Calculated properties

HSE06 run on CoCu3 (space group C2/m) (remark: doubtful) finished: mean atomic volume = 12 A^3/atom
OFR2 run on NbRuRhAl (space group P4mm) finished: mean atomic volume = 14 A^3/atom
LDA run on PSi (space group R-3m) finished: mean atomic volume = 20 A^3/atom; vs measured: PSi (Cmc21): volume = 20.64 Å³/atom (293 K, diffraction)
r2SCAN run on BaBrClH (space group Pm) finished: mean atomic volume = 27 A^3/atom
r2SCAN run on intermetallic ScHfNi (space group P4/nmm) finished: mean atomic volume = 20 A^3/atom
r2SCAN+rVV10 run on TiNi2 (space group Cmcm), +2% uniaxial strain along [010] finished: mean atomic volume = 12 A^3/atom
HSE06+D3(BJ) run on SnCl4 (tin chloride) (space group C2/c), at a pressure of 3 GPa finished: mean atomic volume = 25 A^3/atom
vdW-DF run on Ti2SnPtSe8 (space group P2/m) finished: mean atomic volume = 26 A^3/atom
HSE06 run on intermetallic Mg4CuGa (space group I422), (100)-plane biaxial strain: -3% finished: mean atomic volume = 19 A^3/atom
PET-OMat-S (machine-learned potential) run on InGa5AlP7 (indium gallium aluminum phosphide) (space group R3m) finished: mean atomic volume = 22 A^3/atom
LDA run on SnBr2 (tin bromide) (space group C2/m), ε_[100] = -1.5%, uniaxial finished: mean atomic volume = 29 A^3/atom
optB86b-vdW run on YO (space group P63/mmc) finished: mean atomic volume = 14 A^3/atom